| Formula | Space group | Case | Method | Remark | Result | experiment |
|---|---|---|---|---|---|---|
| ordered InP0.5As0.5 | P-4m2, tetragonal | - | HSE06 | - | calculated band gap 0.92 eV | - |
| ordered Sn0.5Ge0.5Se | R-3m, rhombohedral | +3.6% uniaxial deformation along [11-20] | PET-OMat-S (machine-learned potential) | - | lowest optical phonon at the zone centre (negative if imaginary) -95.95 cm⁻¹ | - |
| AlSb | - | - | PBE | - | volume 30.1 Å³/atom | volume = 28.86 Å³/atom (diffraction) |
| LiSnN | P63mc | - | SevenNet-0 (machine-learned potential) | - | volume 16.3 Å³/atom | - |
| Ta2O5 | Pmm2 | -3.6% uniaxial strain along [010] | PBEsol | - | lattice constant a 3.828 Å; lattice constant b 7.043 Å; lattice constant c 6.281 Å; density 8.667 g/cm³; mean distance to the nearest neighbour 1.929 Å; shortest distance from O to its first shell of neighbours 1.923 Å | unstrained Ta2O5 (phase not stated): density = 8.2 g/cm³ (printed as specific gravity) |
| InGaNAs | R3m, rhombohedral | - | PBEsol | - | lowest optical phonon at the zone centre (negative if imaginary) 70.77 cm⁻¹ | - |
| ScCu2GaO4 | P312, trigonal | - | MACE-MPA-0 (machine-learned potential) | - | bulk modulus 132 GPa | - |
| Ti3Co3GeSi2 | P-6, hexagonal | +1.2% uniaxial deformation along [1-100] | LDA | - | volume 12.5 Å³/atom | - |
| MnCo4Ni3 | P-4m2 | -2% uniaxial strain along [001] | PBE | - | net magnetic moment 1.48 μB/atom | - |
| HfO2 | Pca2_1, orthorhombic | +1% (001) biaxial strain | PBE | doubtful | energy relative to the unstrained cell 2.707 meV/atom | - |
| Co3Cu3Ni2 | Pmm2, orthorhombic | - | PET-OMat-S (machine-learned potential) | - | volume 11.2 Å³/atom | - |
| NbWC | P3m1 | - | PET-OMAD-S (machine-learned potential) | - | formation energy -0.33 eV/atom | - |